Computed values

| Crystal | Space group | observed | Method | Theoretical largest Eg near the Fermi energy [eV] | Theoretical HOMO-LUMO gap [eV] |
|---|---|---|---|---|---|
| CuCNS | P63mc | band gap 3.6 eV | HSE06 hybrid DFT | 3.215 | 3.215 |